First-principles data

* NbN, (11-20)-oriented film, ~9 Å thick, outermost Nb replaced by Ga: LDA electron work function 4.9 eV
* InAl2GaAs2Sb2 in No. 6: PBEsol mass density 4.837 g/cm^3, mean nearest-neighbor separation 2.535 Å, a-axis length 6.963 Å, length of lattice vector b 4.254 Å, cell parameter along the c axis 7.324 Å, ∠(a, c) of the conventional cell 90.04 degrees
* YBr3 in No. 12, two-dimensional crystal, 1L: PBE+D3(BJ) (remark: doubtful) direction-averaged hole mass mh (harmonic mean) 1.471 m0
* GaTeCl, two-dimensional crystal: r²SCAN CBM depth below vacuum 4.2 eV
* Ti2Mo2CN3 in Imm2, (100) surface, 4.3 Å film: PBEsol electron work function 3.9 eV
* (100)-oriented SrPd2Ge2 surface in No. 139, 4.4 Å thick: r²SCAN electron work function 3.6 eV
* Pd in Fm-3m, (001) surface, 3.9 Å film: LDA+SOC calculated band gap 0.0 eV; vs experimental value: bulk Pd (Fm-3m): band gap 0 eV (a metal, no gap)
* B4SbP3 in No. 215: PBE+D4 volume 13 Å³/atom
* L12 AgAu3 in No. 221: PW91 DOS near EF (about ±0.4 eV) 0.281 states/eV per atom, G_Hill 23.05 GPa, Young's modulus (Voigt–Reuss–Hill average) 64.92 GPa, ΔH_mix from the Fm-3m end members Ag and Au -43.68 meV/atom
* ordered CdS0.6Se0.4 in No. 160: PET-OMat-S (machine-learned potential) formation energy per atom -0.6 eV atom⁻¹
* Sb2Te3 in No. 166, two-dimensional crystal, thickness of 2 layers: PBE+D3(BJ) mean nearest-neighbor separation 3.028 Å, height difference Δz between the highest and lowest atoms 17.40 Å, mean layer spacing 10.02 Å
* α-Li3N: PBE+D3 calculated band gap 1.1 eV; vs experimental value: band gap 2.18 eV (hexagonal alpha-Li3N, single crystal, optical measurement)
* monoclinic NaNiO2: RPBE DOS near EF (about ±0.4 eV) 0.269 states/eV per atom, spin polarization around the Fermi energy 81.30 %, maximum site-projected spin moment 0.743 μ_B; vs experimental value: ordered moment 1 μB (monoclinic Jahn-Teller distorted layered structure, powder, for Ni, neutron diffraction)
* ordered Ga1.5Al0.5O3 in No. 146, Zn_Ga (site 1 of 3), 1-in-12 replacement: r²SCAN a-axis length 4.937 Å, cell parameter along the c axis 13.34 Å, doped-site bond distance d_avg, averaged over the 6 nearest neighbours 2.054 Å, relative change in volume per atom 0.416 %
* Fe2CoAg in Pmmm: PBE formation energy per atom 0.2 eV atom⁻¹
* In2AlP3 in No. 44: RPBE calculated minimum vertical band gap 1.504 eV
* BiSbSeTe2 in P2/m, sheet, 1 layer: r2SCAN+D3(BJ) formation energy per atom -0.2 eV atom⁻¹
* Ge4N4OS in No. 8, neutral V_N (site 2 of 2), 30-atom supercell, elemental reference states: PBE+D3(BJ) (remark: doubtful: it includes the strain energy of another functional's geometry) formation energy E_f 2.5 eV
* ordered Ge1.5Si1.5N4 in No. 146, C_N (next to 3 Ge), 1-in-16 replacement: PBE a-axis length 9.551 Å, cell parameter along the c axis 5.785 Å, doped-site bond distance d_avg, averaged over the 3 nearest neighbours 1.884 Å, relative change in volume per atom 1.089 %
* As2Se3 in No. 12, two-dimensional crystal, 1L: LDA calculated band gap 0.7 eV; vs experimental value: bulk As2Se3 (amorphous): optical gap 1.76 eV (Tauc plot)
* ordered GeTe0.75Se0.25, two-dimensional crystal: LAK calculated widest band gap in the vicinity of the Fermi level 0.809 eV, calculated energy separation between the highest filled and lowest empty states 0.809 eV
* Co2Pd in No. 164: MEAM (force field) volume 12 Å³/atom
* (001)-oriented B20 NiSi surface in No. 198, 11.3 Å thick: PBE mean nearest-neighbor separation 2.333 Å, film thickness (nucleus to nucleus) 9.978 Å, minimum interatomic distance 2.272 Å
* (11-20)-oriented AlCu surface in No. 166, 5.6 Å thick: vdW-DF DOS near EF (about ±0.2 eV) 0.426 states/eV per atom